L12 VPt₃
functional: vdW-DF-cx
volume per atom: 14.6 Å3/atom
measured: volume = 14.59 Å³/atom (diffraction)